Simulation summary

DFT-PBEsol predicts that In$_{2}$Ga$_{2}$P$_{3}$As (R3m) (-1.5% uniaxial strain along [0001]) (remark: doubtful: the gap is so narrow that the bands may be inverted) has a hole conductivity effective mass (directional harmonic mean) of 0.118 mₑ.
DFT (r2SCAN) predicts that RhO2 (I41/amd) (remark: doubtful: it includes the strain energy of another functional's geometry) has a ΔH$_{f}$ of -0.76 eV per atom. Experiment gives RhO2 (P42/mnm) a formation enthalpy of -245 kJ/mol (extrapolated from measurements at 850 to 1,050 K, at 298 K, from a solid-state electrochemical cell's emf).
PBE+D3(BJ) predicts that AgAu$_{3}$S$_{2}$ (C2/m) (remark: doubtful: the gap is so narrow that the bands may be inverted) has an electron effective mass m* of 0.31 mₑ.
PET-OMat-S (machine-learned potential) gives Bi2RuFeO6 (R3) (remark: not the ground state) an incompressibility of 104 GPa.
HSE06@PBE predicts that HfZr$_{2}$GeO$_{8}$ (P-4m2) has a calculated minimum direct band gap of 2.246 eV.
DFT-PBE gives a freestanding sheet of Pb$_{3}$GeSe$_{4}$ (remark: doubtful) a conduction band minimum below the vacuum level of 2.85 eV.
DFT-PBEsol predicts that NbCrN$_{2}$ (Pmm2) has a volume of 9.3 Å3/atom.
DFT-PBEsol predicts that ordered In$_{0.5}$Al$_{0.5}$N (P3m1) (+0.75% uniaxial strain along [1-100]) has an a-axis lattice constant of 3.321 angstrom, a c of 5.434 angstrom, a mass density of 5.462 g cm⁻³, an average distance from each atom to its closest neighbor of 1.953 angstrom, a minimum first-shell distance around Al of 1.868 angstrom and a longest center-to-vertex distance in the Al coordination polyhedron of 1.993 angstrom.
hybrid DFT (HSE06) gives Cu2O (Pn-3m) (+3% shear strain between [001] and [110]) a calculated minimum direct band gap of 1.927 eV. In the lab, unstrained Cu2O (cuprite, Pn-3m) shows a band gap of 2.0 eV.
DFT-PBE gives ordered In$_{0.25}$Ga$_{0.75}$P (P-4m2) a calculated minimum direct band gap of 1.366 eV.
DFT-PBE gives LaMn$_{2}$Ge$_{2}$ (I4/mmm) (-3% biaxial strain in the (001) plane) a strain perpendicular to the (001) plane of 3.789 %.
DFT-PBEsol gives TiGe (P6$_{3}$/mmc) a N(E) within ~0.2 eV of E$_{F}$ of 0.273 states/eV per atom and a mean Fermi velocity ⟨v$_{F}$⟩ of 3.147 10⁵ m/s.
PBE+U gives NaFeGeO4 (P213) a calculated gap between occupied and unoccupied bands at the sampled k-points (may overestimate the band gap, reported as 0 below 0.1 eV) of 3.39 eV.
MACE-MPA-0 (machine-learned potential) predicts that SnLa$_{2}$TiO$_{6}$ (R-3) has a Voigt–Reuss–Hill shear modulus of 23.91 GPa, a Young's modulus (Voigt–Reuss–Hill average) of 66.31 GPa, a stiffness matrix element C11 of 207.3 GPa, a stiffness matrix element C12 of 128.7 GPa, a stiffness matrix element C13 of 47.45 GPa and a stiffness matrix element C33 of 107.7 GPa.
LAK predicts that W$_{7}$Nb (P-4m2) (+0.8% uniaxial strain along [100]) has a strain energy of 1.492 meV atom⁻¹ and a uniaxial tensile stress (negative in compression) of 3.736 GPa.
TPSS gives Pb2ScTaS6 (C2/m) (+1% uniaxial strain along [100]) a hole conductivity effective mass (directional harmonic mean) of 0.483 mₑ.